DFT results

compound & symmetry & case & observed & method & remark & result \\
\hline
ordered SrCoGe0.5Si0.5 & P4mm, No. 99 & - & - & DFT (PBEsol) & - & density of states within about 0.2 eV of the Fermi level 0.584 states/eV per atom \\
Co7Pd2 & P-31m, No. 162 & - & - & DFT (PBEsol) & - & net magnetic moment 1.40 μB per atom \\
ZnB2GeN4 & I-42m, No. 121 & - & - & PET-OMat-S (machine-learned potential) & - & elastic constant C44 188.6 GPa; Poisson's ratio (Hill average) 0.232; longitudinal speed of sound in a polycrystal 9.320 km/s; transverse speed of sound in a polycrystal 5.505 km/s; elastic Debye temperature 889.8 K \\
NaMg5 & P6/mmm & - & - & DFT (PBEsol) & without LO-TO splitting & highest zone-center phonon frequency 309 cm⁻¹ \\
Ne & Fm-3m & - & Ne (Fm-3m): exciton binding 4.22 eV (by optical transmission, on a film) & HSE06+BSE & - & binding energy of the lowest direct exciton 3.925 eV; energy of the lowest bright exciton 10.79 eV; refractive index at 589 nm with excitons 1.164 \\
YGe2TaO8 & I-4m2, No. 119 & - & - & LAK & - & hole mass (harmonic mean over directions) 2.771 m_e \\
ordered In0.4Al0.6As0.2P0.8 & R3m, No. 160 & +1.6% (0001) biaxial strain & - & hybrid DFT (HSE06) & - & strain normal to the (0001) plane -0.832 % \\
ordered In0.25Al0.75As0.5P0.5 & P3m1, No. 156 & -0.5% uniaxial deformation along [11-20] & - & PET-OMAD-S (machine-learned potential) & - & volume 22.8 Å³ per atom \\
scheelite-type ZrGeO4 & - & -0.5% (001) biaxial strain & - & DFT (PBEsol) & - & energy relative to the unstrained cell 0.872 meV/atom; mean in-plane stress, positive in tension -2.362 GPa \\
ordered Hf0.8Zr0.2S0.2Te1.8 & Cm, No. 8 & - & - & optB88-vdW & - & density of states within about 0.4 eV of the Fermi level 0.268 states/eV per atom \\
AgCa2AlTe4 & I-42m & - & - & DFT (PBEsol) & - & lowest optical phonon at the zone centre (negative if imaginary) 26.21 cm⁻¹ \\
C4H9NO4S & Pc & - & - & r2SCAN+D4 & - & formation energy -0.64 eV per atom \\